First-principles data

Compound & Symmetry & System & Theory & Mean atomic volume [A^3/atom] & expt. \\
\hline
rhombohedral ZnCdSe$_{2}$ & R3m, rhombohedral & - & DFT-LDA & 24.3 & - \\
cubic MoW$_{3}$ & Pm-3m, cubic & - & PET-MAD-S 1.6 (machine-learned potential) & 16.1 & - \\
Nb & Im-3m & at 6 GPa & GGA-PBEsol & 17.0 & Nb (Im-3m) at ambient pressure: volume 18.56 Å³/atom (diffraction) \\
orthorhombic PdW$_{2}$B$_{2}$ & Immm, orthorhombic & - & GGA-PBEsol & 11.2 & - \\
NaCl-type KI & - & - & RPBE & 50.3 & volume 43.78 Å³/atom (diffraction) \\
2H graphite (C) & - & (0001) plane strained biaxially by +2.4% & GFN1-xTB (tight binding) & 8.9 & unstrained C (P63/mmc): volume 8.82 Å³/atom (diffraction) \\
rhombohedral RbO$_{3}$Br & R3m, rhombohedral & (0001) plane strained biaxially by +1% & r2SCAN meta-GGA & 18.1 & - \\
hexagonal LiLaSi & P6$_{3}$/mmc, hexagonal & - & PET-OMAD-S (machine-learned potential) & 21.8 & - \\
trigonal AlYN$_{2}$ & P3m1, trigonal & (0001) plane strained biaxially by -1% & DFT-LDA & 13.7 & - \\
cubic Na$_{2}$Te & Fm-3m, cubic & under uniaxial strain of -1.6% in the [110] direction & GGA-PBEsol & 31.4 & unstrained Na2Te (Fm-3m): volume 32.60 Å³/atom (diffraction) \\
cubic ReO$_{3}$ & - & (001) plane strained biaxially by -1.2% & GGA-PBEsol & 12.9 & unstrained ReO3 (Pm-3m): volume 13.02 Å³/atom (diffraction) \\
MgGeN2 & P3m1 & -3% biaxial strain in the (0001) plane & GGA-PBEsol & 11.4 & - \\
tetragonal AgLi & P4/mmm, tetragonal & periodic 3/3 multilayer & GGA-PBE & 17.7 & AgLi (Pm-3m): volume 15.90 Å³/atom (diffraction) \\
TaVN2 & P-6m2 & - & GGA-PBEsol & 9.5 & - \\
tetragonal MoTiGe$_{4}$ & P4/mmm, tetragonal & - & PET-OMat-S (machine-learned potential) & 15.8 & - \\
hexagonal BiPd & P6$_{3}$/mmc, hexagonal & - & PET-OMAD-S (machine-learned potential) & 22.1 & volume 22.04 Å³/atom (diffraction) \\
cubic AlRu & P2$_{1}$3, cubic & - & PET-OMAD-S (machine-learned potential) & 13.7 & AlRu (Pm-3m): volume 13.39 Å³/atom (diffraction) \\
β-HgS & F-43m, cubic & at 2 gigapascals & GGA-PBEsol & 24.8 & HgS (F-43m) at ambient pressure: volume 25.05 Å³/atom (diffraction) \\
trigonal Cd$_{2}$SrAs$_{2}$ & P-3m1, trigonal & - & GGA-PBEsol & 25.1 & - \\
orthorhombic Pd$_{2}$Ta & Immm, orthorhombic & - & rev-vdW-DF2 & 15.7 & volume 15.36 Å³/atom (diffraction) \\
B2 RhAl & Pm-3m & - & DFT-LDA & 12.9 & - \\
L10 ZnPt & P4/mmm, tetragonal & - & r2SCAN meta-GGA & 14.1 & volume 14.40 Å³/atom (diffraction) \\
rock-salt NbC & Fm-3m & - & r2SCAN meta-GGA & 11.3 & volume 11.16 Å³/atom (diffraction) \\
2H-CuScO$_{2}$ & - & - & revTPSS & 12.9 & volume 12.74 Å³/atom (290 K, diffraction) \\
rhombohedral GaBP$_{2}$ & R3m, rhombohedral & under uniaxial strain of +1.5% in the [11-20] direction & GGA-PBEsol & 15.8 & - \\
3R delafossite CuYO$_{2}$ & - & - & DFT-LDA & 14.7 & - \\
cubic Pb$_{3}$La & Pm-3m, cubic & at 8 gigapascals & GGA-PBE & 27.1 & Pb3La (Pm-3m) at ambient pressure: volume 29.52 Å³/atom (diffraction) \\
rhombohedral Nb$_{3}$W$_{5}$ & R32, rhombohedral & - & r2SCAN meta-GGA & 16.9 & - \\
tetragonal CaSr$_{2}$N$_{2}$ & I4/mmm, tetragonal & - & MACE-MPA-0 (machine-learned potential) & 22.1 & - \\
NaTl-type AlLi & - & (001) plane strained biaxially by -2% & GGA-PBEsol & 15.5 & - \\
orthorhombic SiGe & Pmma, orthorhombic & (001) plane strained biaxially by -1% & GGA-PBE & 21.8 & - \\
cubic PtRu$_{2}$W & Fm-3m, cubic & - & PET-MAD-S 1.6 (machine-learned potential) & 14.7 & - \\